DFT results

magnesium metasilicate ilmenite was studied in SevenNet-l3i5+D3(BJ) (machine-learned potential), where its total energy with respect to the Ibam structure equals -10.39 meV/atom.

ScAlN2 (P-4m2) was studied in DFT-PBEsol, where its elastic stiffness c13 equals 144.1 GPa, its elastic stiffness c33 equals 226.9 GPa, its elastic stiffness c44 equals 69.92 GPa, its isotropic Poisson ratio (VRH) equals 0.346, its speed of sound (longitudinal, polycrystalline) equals 8.556 km s⁻¹ and its polycrystalline transverse sound velocity equals 4.148 km s⁻¹.

Pt₂SSe₃ (P1̄) was studied in optB88-vdW (remark: doubtful: it relaxed to a cell whose proportions differ from the given one's by over 8%), where its N(E) within ~0.4 eV of E_F equals 0.177 states/eV per atom and its total-energy difference E − E(ordered Pm) equals -0.621 meV/atom.

Within HSE06@PBE, lithium ditungstate (P1̄) (+1% biaxial strain in the (001) plane) is found to have a theoretical bandgap energy of 5.34 eV. In experiments on unstrained Li2W2O7 (P-1), the band gap is 4.03 eV (powder, UV-Vis diffuse reflectance).

Within hybrid DFT (HSE06), TiPN3 (Amm2) is found to have a theoretical bandgap energy of 1.56 eV.

Zr₂PbO₃ (P6̄m2) was studied in DFT-PBE (remark: doubtful: it includes the strain energy of another functional's geometry), where its ΔE_f equals -2.10 eV/atom.

MgZnO2 (P3m1) (-2% biaxial strain in the (0001) plane) was studied in PBE0@PBE, where its theoretical bandgap energy equals 4.07 eV. As measured, Mg0.5Zn0.5O (alloy) has a band gap of 4.5 eV (film, metastable solid solution).

Within SevenNet-0+D3(BJ) (machine-learned potential), Ti₂N₂FBr (Pmm2) is found to have a K_0 of 56 GPa.

CaCdBr4 (C2/m) (on the lattice of CaCdCl4) was studied in HSEsol, where its theoretical minimum direct band gap equals 4.155 eV.

Within DFT (r2SCAN), Cr3Si-type V₃Ge is found to have a theoretical bandgap energy of 0.00 eV. In experiments on it, the band gap is 0 eV (A15, a metal, no gap).

Within rigid-ion Morse (force field), ZrTiO4 (I-4m2) (+1% biaxial strain in the (001) plane) is found to have an energy relative to the unstrained structure of 3.211 meV/atom and a mean in-plane stress σ_∥ (positive = tensile) of 3.943 GPa.

Within DFT-PBE, Ti₁₀CoHg₆ (P3̄1m) is found to have a total magnetic moment per atom of 0.00 μB per atom.

Al₂AsSb (P4/mmm) was studied in DFT (r2SCAN), where its lowest zone-center optical phonon frequency (negative if imaginary) equals -68.13 cm-1.

Within DFT-PBE, Zn₈S₇Se (Pm) (+3% uniaxial strain along [010]) is found to have a volume per atom of 20.9 Å³ per atom.

SrPCl (I4mm) was studied in optB88-vdW (remark: without LO-TO splitting), where its top zone-centre optical mode equals 300 cm-1.

Within r²SCAN+rVV10, PbSnSSe (Amm2) (+0.8% uniaxial strain along [100]) (remark: doubtful) is found to have an average electron effective mass of 0.22 m₀.

FePt₂Ni (P4/mmm) (+1% biaxial strain in the (110) plane) was studied in MACE-MPA-0 (machine-learned potential), where its volume per atom equals 14.0 Å³ per atom.

Within DFT (r2SCAN), iridium ditelluride (P3̄m1) is found to have a N(E) within ~0.2 eV of E_F of 0.580 states/eV per atom and an average v_F of 5.555 10⁵ m/s.

HfZrTa₂O₈ (Pm) (-4.5% uniaxial strain along [100]) was studied in DFT-PBEsol, where its N(E) within ~0.4 eV of E_F equals 0.371 states/eV per atom, its energy relative to the unstrained structure equals 15.62 meV/atom and its uniaxial stress σ (positive in tension) equals -10.47 GPa.

Within PET-MAD-S 1.6 (machine-learned potential), Pt5Ga3 (Cmmm) (at 10 GPa) is found to have a volume per atom of 14.2 Å³ per atom. When Pt5Ga3 (Cmmm) at ambient pressure is measured, the volume is 14.74 Å³/atom (diffraction).

B2 TiRu (Pm3̄m) was studied in MACE-MPA-0 (machine-learned potential), where its volume per atom equals 14.6 Å³ per atom. In experiments on it, the volume is 14.42 Å³/atom (diffraction).

MgSn₂O₅ (Cmcm) was studied in DFT-PBE, where its theoretical density equals 5.251 g/cc, its mean NN distance equals 2.041 angstrom, its length of lattice vector a equals 3.994 angstrom, its lattice parameter b equals 10.48 angstrom, its c-axis lattice parameter equals 10.33 angstrom and its ⟨d_NN⟩ (Mg site, 6-fold coordination) equals 2.148 angstrom.

Within revTPSS, PdCd3 (Pm-3m) (-3% uniaxial strain along [001]) is found to have a theoretical bandgap energy of 0.00 eV.

A 2D slab of indium(II) sulfide (on the lattice of InSe) was studied in HSE06@PBE, where its ionization potential (IP) equals 6.12 eV.

ZrTiSi₂ (Pmm2) (at 5 GPa) was studied in DFT-PBE, where its volume per atom equals 15.7 Å³ per atom.

GaAl₃N₄ (Pm) (Pm order with 33% unlike pairs) was studied in MACE-MPA-0 (machine-learned potential), where its volume per atom equals 10.9 Å³ per atom.

Within WC, Sn4SSe2Te (Pmm2) (remark: without LO-TO splitting) is found to have a top zone-centre optical mode of 176 cm-1.

caesium hexafluorobismuthate (R3̄) (+0.5% biaxial strain in the (0001) plane) was studied in PET-OMat-S (machine-learned potential), where its energy relative to the unstrained structure equals 0.118 meV/atom and its mean in-plane stress σ_∥ (positive = tensile) equals 0.074 GPa.

willemite-II trisilicon tetranitride was studied in PBE+D4 (remark: doubtful: it includes the strain energy of another functional's geometry), where its ΔE_f equals -1.14 eV/atom. In the lab, Si3N4 (phase not stated) shows a formation enthalpy of -787.8 kJ/mol (298.15 K).

Within DFT-PBEsol, a 2D slab of SnPtS₄ (+2% uniaxial strain along a shortest lattice vector) is found to have a direction-averaged hole mass m_h (harmonic mean) of 0.483 m₀, an energy relative to the unstrained structure of 3.640 meV/atom and a uniaxial membrane stress (negative in compression) of 1.632 N/m.

Within PET-MAD-S 1.6 (machine-learned potential), Al₂GaP₂As (P3m1) is found to have a ΔE_f of -0.62 eV/atom.

Pb3ZrTi2O9 (Pmm2) (-4.5% biaxial strain in the (010) plane, other dimensions held) was studied in PET-OMat-S+D3(BJ) (machine-learned potential), where its energy relative to the unstrained structure equals 46.30 meV/atom and its mean in-plane stress σ_∥ (positive = tensile) equals -14.07 GPa.